First-principles data

We ran SCAN on L21 TaCo2Al and found that its density of states within about 0.2 eV of the Fermi level is 0.199 states/eV per atom, its mean Fermi velocity is 5.192 10⁵ m/s, its spin polarisation near the Fermi level is 100 % and its largest spin moment on one atom is 1.164 μB. In experiments on it, the ordered moment is 0.75 μB (for Co).
We ran vdW-DF3-opt1 on Cu3SbTe4 (space group I-42m) and found that its density of states within about 0.2 eV of the Fermi level is 0.404 states/eV per atom.
We ran LDA on Zr2MoTiSi4 (space group Pm) and found that its density of states within about 0.2 eV of the Fermi level is 0.587 states/eV per atom.
We ran BLYP on VW2CN2 (space group Amm2) (on the lattice of NbW2CN2) and found that its density of states within about 0.2 eV of the Fermi level is 0.405 states/eV per atom.
We ran BEEF-vdW on IrPtSi2 (space group Pmc21) and found that its density of states within about 0.2 eV of the Fermi level is 0.158 states/eV per atom.
When Hf4RhGa (space group P4/mmm) is calculated with TPSS, the density of states within about 0.2 eV of the Fermi level is 0.568 states/eV per atom.
We ran LDA on Zr3Co (space group Cmcm) (+1.5% shear strain between [010] and [001]) and found that its density of states within about 0.2 eV of the Fermi level is 1.228 states/eV per atom.
When InAuSb2 (space group Cmmm) is calculated with optB88-vdW, the density of states within about 0.2 eV of the Fermi level is 0.547 states/eV per atom.
We ran PBEsol on Ta2CoP (space group Amm2) and found that its density of states within about 0.2 eV of the Fermi level is 0.904 states/eV per atom, its mean Fermi velocity is 2.815 10⁵ m/s, its shear modulus (Hill average) is 86.52 GPa, its Young's modulus (Hill average) is 232.9 GPa, its Drude plasma energy (mean over directions) is 4.142 eV and its resistivity times mean free path, ρλ (mean over directions) is 9.384 10⁻¹⁶ Ω m².
When ordered Hf0.5Ti0.5Mn2 (space group F-43m) is calculated with PBEsol+SOC, the density of states within about 0.2 eV of the Fermi level is 1.130 states/eV per atom, the largest spin moment on one atom is 0.682 μB and the largest orbital moment on one atom, in size is 0.009 μB.
We ran PBEsol on Zr2VC2N (space group P-3m1) and found that its density of states within about 0.2 eV of the Fermi level is 0.230 states/eV per atom, its shear modulus (Hill average) is 190.5 GPa, its Young's modulus (Hill average) is 461.9 GPa, its elastic constant C11 is 507.9 GPa, its elastic constant C12 is 142.7 GPa and its elastic constant C13 is 150.8 GPa.
When YPt2NiB (space group P4/mmm) is calculated with r2SCAN, the density of states within about 0.2 eV of the Fermi level is 0.598 states/eV per atom.
We ran PBEsol on TiV2C2 (space group R-3m) and found that its density of states within about 0.2 eV of the Fermi level is 0.357 states/eV per atom, its shear modulus (Hill average) is 141.3 GPa, its Young's modulus (Hill average) is 354.1 GPa, its elastic constant C11 is 459.6 GPa, its elastic constant C12 is 119.9 GPa and its elastic constant C13 is 130.9 GPa.
When alpha-VIr (space group Cmmm) is calculated with WC (remark: doubtful: the average over energy may be far from the value at the Fermi level itself, and can even change the other way), the density of states within about 0.2 eV of the Fermi level is 0.642 states/eV per atom.
When Hf2Se (space group P63/mmc) is calculated with WC, the density of states within about 0.2 eV of the Fermi level is 0.395 states/eV per atom.
We ran PBEsol on CsCl-type InLa (space group Pm-3m) and found that its density of states within about 0.2 eV of the Fermi level is 0.585 states/eV per atom, its mean Fermi velocity is 3.321 10⁵ m/s, its shear modulus (Hill average) is 22.08 GPa, its Young's modulus (Hill average) is 58.36 GPa, its elastic constant C11 is 65.75 GPa and its elastic constant C12 is 48.80 GPa.